CuPt-ordered InAlP2 [R3m], at 6 GPa; rVV10; calculated smallest direct gap: 1.894 eV; vs lab value: Al0.5In0.5P (alloy, F-43m): smallest direct gap = 2.69 eV (film, 5 K)
Sn₃SSe₅ [No. 146], sheared by +2.4% between the [11̄00] and [112̄0] axes; HSE06+D3(BJ); calculated smallest direct gap: 1.513 eV; vs lab value: unstrained Sn3SSe5 (alloy, P-3m1): optical gap = 1.41 eV (300 K, piezoreflectance)